Crystal	Symmetry	Case	measured	Theory	Remark	Result
uranium arsenide (UAs)	Pm3̄m, #221	-	-	SevenNet-l3i5 (machine-learned potential)	-	G_Hill 27.57 GPa; Young's modulus (Voigt–Reuss–Hill average) 75.81 GPa; C11 123.2 GPa; C12 89.79 GPa; C44 38.54 GPa; Poisson's ratio from the Hill-averaged bulk and shear moduli 0.375
TiNiGe	P4/nmm, #129	-	-	MACE-MPA-0 (machine-learned potential)	-	G_Hill 52.33 GPa; Young's modulus (Voigt–Reuss–Hill average) 140.2 GPa; C11 189.4 GPa; C12 107.0 GPa; C13 132.4 GPa; C33 188.8 GPa
LaIrGa2	Cmcm	-	-	PET-OMat-S (machine-learned potential)	-	G_Hill 18.16 GPa; Young's modulus (Voigt–Reuss–Hill average) 50.97 GPa; Poisson's ratio from the Hill-averaged bulk and shear moduli 0.403; polycrystalline P-wave velocity 3.488 km s⁻¹; S-wave velocity of the polycrystalline material 1.405 km s⁻¹; elastic-constant Debye temperature T_D 171.1 K
Pb2FeMoO6	Fm-3m	-	-	MACE-MPA-0 (machine-learned potential)	-	G_Hill 58.12 GPa; Young's modulus (Voigt–Reuss–Hill average) 155.4 GPa; C11 219.0 GPa; C12 128.4 GPa; C44 68.67 GPa; Poisson's ratio from the Hill-averaged bulk and shear moduli 0.337
HfZn₇	Fm3̄m, #225	-	-	PET-OMAD-S (machine-learned potential)	-	G_Hill 31.68 GPa; Young's modulus (Voigt–Reuss–Hill average) 85.85 GPa; C11 120.6 GPa; C12 87.58 GPa; C44 48.95 GPa; Poisson's ratio from the Hill-averaged bulk and shear moduli 0.355
ordered Cs₁.₅K₀.₅PdH₂	Amm2, #38	-	-	DFT-r2SCAN	-	G_Hill 5.28 GPa; Young's modulus (Voigt–Reuss–Hill average) 14.15 GPa; Poisson's ratio from the Hill-averaged bulk and shear moduli 0.341; polycrystalline P-wave velocity 2.270 km s⁻¹; S-wave velocity of the polycrystalline material 1.115 km s⁻¹
LiSr₂AgP₂	P6̄m2, #187	using the LiBa₂AgP₂ cell parameters	-	SevenNet-0 (machine-learned potential)	-	G_Hill 12.94 GPa; Young's modulus (Voigt–Reuss–Hill average) 33.37 GPa; C11 62.57 GPa; C12 35.45 GPa; C13 10.05 GPa; C33 30.03 GPa
magnesium metagermanate (MgGeO₃)	P2₁/m, #11	-	-	MACE-MPA-0+D3(BJ) (machine-learned potential)	-	G_Hill 33.28 GPa; Young's modulus (Voigt–Reuss–Hill average) 84.89 GPa; Poisson's ratio from the Hill-averaged bulk and shear moduli 0.276
tantalum diboride (TaB₂)	R3̄m, #166	-	TaB2 (P6/mmm): shear modulus = 228 GPa (powder), Young's modulus = 551 GPa (powder)	PET-OMat-S (machine-learned potential)	-	G_Hill 197.5 GPa; Young's modulus (Voigt–Reuss–Hill average) 474.6 GPa; C11 500.3 GPa; C12 85.53 GPa; C13 182.5 GPa; C33 492.3 GPa
LiAgCrO4	I-4	-	-	MACE-MPA-0 (machine-learned potential)	-	G_Hill 8.84 GPa; Young's modulus (Voigt–Reuss–Hill average) 24.27 GPa; C11 38.95 GPa; C12 24.34 GPa; C13 30.01 GPa; C33 45.40 GPa
MnIr₃Pd	Imm2, #44	-	-	MACE-MPA-0 (machine-learned potential)	not the ground state	G_Hill 123.6 GPa; Young's modulus (Voigt–Reuss–Hill average) 318.9 GPa; Poisson's ratio from the Hill-averaged bulk and shear moduli 0.290; polycrystalline P-wave velocity 4.931 km s⁻¹; S-wave velocity of the polycrystalline material 2.679 km s⁻¹; elastic-constant Debye temperature T_D 367.2 K
Li3AcBi2	P-3m1	-	-	DFT-PBEsol	-	G_Hill 26.77 GPa; Young's modulus (Voigt–Reuss–Hill average) 65.16 GPa; C11 81.08 GPa; C12 13.79 GPa; C13 19.24 GPa; C33 78.53 GPa
Ti₄Ni₃	P6/mmm, #191	-	-	MACE-MPA-0 (machine-learned potential)	-	G_Hill 55.80 GPa; Young's modulus (Voigt–Reuss–Hill average) 148.8 GPa; C11 263.0 GPa; C12 109.5 GPa; C13 105.1 GPa; C33 189.0 GPa
LiMgFeO₃	Imm2, #44	-	-	rigid-ion Morse (force field)	-	G_Hill 108.6 GPa; Young's modulus (Voigt–Reuss–Hill average) 272.0 GPa; Poisson's ratio from the Hill-averaged bulk and shear moduli 0.252; polycrystalline P-wave velocity 8.781 km s⁻¹; S-wave velocity of the polycrystalline material 5.055 km s⁻¹; elastic-constant Debye temperature T_D 809.6 K
ordered Hf₀.₄Zr₀.₄Ti₀.₂S₂	R3m, #160	-	-	MACE-MPA-0 (machine-learned potential)	-	G_Hill 55.47 GPa; Young's modulus (Voigt–Reuss–Hill average) 138.1 GPa; C11 262.8 GPa; C12 54.25 GPa; C13 16.27 GPa; C33 151.7 GPa
CoPt₂Cu₃	Pmmm, #47	-	-	PET-OMat-S (machine-learned potential)	-	G_Hill 69.85 GPa; Young's modulus (Voigt–Reuss–Hill average) 185.1 GPa; Poisson's ratio from the Hill-averaged bulk and shear moduli 0.325; polycrystalline P-wave velocity 4.458 km s⁻¹; S-wave velocity of the polycrystalline material 2.271 km s⁻¹; elastic-constant Debye temperature T_D 321.6 K
Au₇Pd₂In₂	Immm, #71	-	-	MACE-MPA-0 (machine-learned potential)	-	G_Hill 24.08 GPa; Young's modulus (Voigt–Reuss–Hill average) 67.27 GPa; Poisson's ratio from the Hill-averaged bulk and shear moduli 0.397; polycrystalline P-wave velocity 3.120 km s⁻¹; S-wave velocity of the polycrystalline material 1.289 km s⁻¹; elastic-constant Debye temperature T_D 162.8 K
Sc2MnCuC	P4/mmm	-	-	DFT (LDA)	not the ground state; doubtful	G_Hill 73.47 GPa; Young's modulus (Voigt–Reuss–Hill average) 188.8 GPa; C11 296.3 GPa; C12 35.25 GPa; C13 63.04 GPa; C33 430.5 GPa
InHfTi₂N₄	P2/m, #10	-	-	PET-OMat-S (machine-learned potential)	-	G_Hill 115.6 GPa; Young's modulus (Voigt–Reuss–Hill average) 294.6 GPa; Poisson's ratio from the Hill-averaged bulk and shear moduli 0.274; polycrystalline P-wave velocity 6.659 km s⁻¹; S-wave velocity of the polycrystalline material 3.714 km s⁻¹; elastic-constant Debye temperature T_D 553.2 K
RePt₃	P6₃/mmc, #194	-	-	DFT-r2SCAN	-	G_Hill 110.0 GPa; Young's modulus (Voigt–Reuss–Hill average) 294.4 GPa; C11 464.3 GPa; C12 232.4 GPa; C13 207.0 GPa; C33 518.5 GPa
PtAg₅	P6̄2m, #189	-	-	MACE-MPA-0 (machine-learned potential)	-	G_Hill 33.63 GPa; Young's modulus (Voigt–Reuss–Hill average) 90.90 GPa; C11 146.7 GPa; C12 84.50 GPa; C13 68.52 GPa; C33 182.5 GPa
ordered In₀.₈Al₀.₁Ga₀.₁P₀.₆As₀.₄	C2, #5	-	-	PET-OMAD-S (machine-learned potential)	-	G_Hill 30.04 GPa; Young's modulus (Voigt–Reuss–Hill average) 77.54 GPa; Poisson's ratio from the Hill-averaged bulk and shear moduli 0.291; hardness (Vickers, empirical estimate) 4.536 GPa; polycrystalline P-wave velocity 4.554 km s⁻¹; S-wave velocity of the polycrystalline material 2.474 km s⁻¹
CrNi₆Sb	P4/mmm, #123	-	-	MACE-MPA-0 (machine-learned potential)	-	G_Hill 76.71 GPa; Young's modulus (Voigt–Reuss–Hill average) 201.4 GPa; C11 272.8 GPa; C12 133.7 GPa; C13 143.7 GPa; C33 231.3 GPa
nitrosyl chloride (NOCl)	Pnma, #62	-	-	rVV10	-	G_Hill 5.11 GPa; Young's modulus (Voigt–Reuss–Hill average) 13.79 GPa; Poisson's ratio from the Hill-averaged bulk and shear moduli 0.350
ordered Tl₂S₂.₅Te₀.₅	I4/m, #87	-	-	SevenNet-l3i5 (machine-learned potential)	-	G_Hill 11.73 GPa; Young's modulus (Voigt–Reuss–Hill average) 31.52 GPa; C11 50.86 GPa; C12 20.60 GPa; C13 24.62 GPa; C33 63.74 GPa
V₅Ag₇	C2/m, #12	-	-	PET-OMat-S (machine-learned potential)	-	G_Hill 30.15 GPa; Young's modulus (Voigt–Reuss–Hill average) 81.96 GPa; Poisson's ratio from the Hill-averaged bulk and shear moduli 0.359; polycrystalline P-wave velocity 4.003 km s⁻¹; S-wave velocity of the polycrystalline material 1.876 km s⁻¹; elastic-constant Debye temperature T_D 247.9 K
TaNi6Ge	P4/mmm	-	-	PET-OMat-S (machine-learned potential)	-	G_Hill 83.37 GPa; Young's modulus (Voigt–Reuss–Hill average) 218.9 GPa; C11 283.2 GPa; C12 156.6 GPa; C13 151.7 GPa; C33 269.6 GPa
Ti₃TaIn₂C₂	P3m1, #156	-	-	PET-MAD-S 1.6 (machine-learned potential)	-	G_Hill 86.42 GPa; Young's modulus (Voigt–Reuss–Hill average) 210.5 GPa; C11 247.2 GPa; C12 75.23 GPa; C13 59.41 GPa; C33 237.7 GPa
AuIn2SnBi	P3m1	-	-	PET-OMat-S (machine-learned potential)	-	G_Hill 9.05 GPa; Young's modulus (Voigt–Reuss–Hill average) 25.26 GPa; C11 50.55 GPa; C12 36.49 GPa; C13 33.87 GPa; C33 54.49 GPa
MgCdZnSe₃	Imm2, #44	-	-	PET-OMAD-S (machine-learned potential)	-	G_Hill 17.40 GPa; Young's modulus (Voigt–Reuss–Hill average) 47.01 GPa; Poisson's ratio from the Hill-averaged bulk and shear moduli 0.351; polycrystalline P-wave velocity 3.985 km s⁻¹; S-wave velocity of the polycrystalline material 1.910 km s⁻¹; elastic-constant Debye temperature T_D 217.3 K
Cs₂SrZn₂S₄	C2/m, #12	-	-	DFT-PBEsol	-	G_Hill 17.64 GPa; Young's modulus (Voigt–Reuss–Hill average) 43.83 GPa; Poisson's ratio from the Hill-averaged bulk and shear moduli 0.242; polycrystalline P-wave velocity 3.525 km s⁻¹; S-wave velocity of the polycrystalline material 2.055 km s⁻¹
ScRh₂Ga₄	R3̄m, #166	-	-	MACE-MPA-0 (machine-learned potential)	-	G_Hill 32.32 GPa; Young's modulus (Voigt–Reuss–Hill average) 88.28 GPa; C11 172.9 GPa; C12 104.7 GPa; C13 63.56 GPa; C33 180.6 GPa